Simulation summary

| compound | symmetry | system | functional | remark | vacuum work function [eV] | measured |
|---|---|---|---|---|---|---|
| δ-AuSn | P63/mmc | (10-10) surface, 15.3 Å film | r2SCAN+D3(BJ)-ATM | - | 4.29 | - |
| orthorhombic ordered CaSn₀.₅Ge₀.₅ (010) surface | Amm2 | 9.3 Å thin film | LDA | - | 3.62 | - |
| trigonal PdCo (101̄0) surface | P3̄m1 | 6.8 Å thin film | r2SCAN | - | 4.89 | - |
| SnPtSe4 | - | Bi substituting for Sn in a sheet, 25% Bi | PBE | - | 5.20 | - |
| hexagonal titanium monoaluminide (TiAl) | P6̄m2 | (112̄0) face, 8.5 Å thin film | PBE | - | 3.26 | - |
| rhombohedral CoPtO₂ (112̄0) surface | R3̄m | 8.4 Å thin film | r2SCAN | - | 4.68 | - |
| trigonal In₃Ni₂ (0001) surface | P3̄m1 | 5.3 Å thin film | PBEsol | - | 4.34 | - |
| hexagonal tantalum mononitride (TaN) | P6̄2m | (101̄0) face, 7.6 Å thin film | PBE | - | 4.30 | TaN (phase not stated): work function 4.3 eV (film, approximate, gate metal) |
| orthorhombic ZrBaTe₆ | Amm2 | 2D sheet, 2L | r2SCAN | doubtful | 4.48 | - |
| hafnium monocarbide (HfC) | - | thin (001)-oriented layer, ca. 12 Å thick | PBE | - | 4.16 | - |
| monoclinic molybdenum(IV) telluride | - | 2D sheet, thickness 1 layer | PBE+D3(BJ) | - | 4.43 | MoTe2 (1T' (monoclinic), P21/m): work function 4.5 eV (film, UPS) |
| orthorhombic BiYbSb (100) surface | Amm2 | 11.4 Å thin film | r2SCAN | - | 3.87 | - |
| cubic elemental tin (Sn) | Ia3̄ | (110) face, H-terminated 11.2 Å slab | vdW-DF2 | - | 4.65 | - |
| NbN | - | (10-10) film, about 8 Å thick | rev-vdW-DF2 | - | 3.92 | - |
| YLaTe₆ | - | 2D sheet | AM05 | - | 5.04 | - |
| rhombohedral ordered In₀.₂Ga₀.₈Sb (112̄0) surface | R3m | 6.6 Å thin film | PBEsol | doubtful: the k-points may have missed a band edge, or a crossing of bands | 4.60 | - |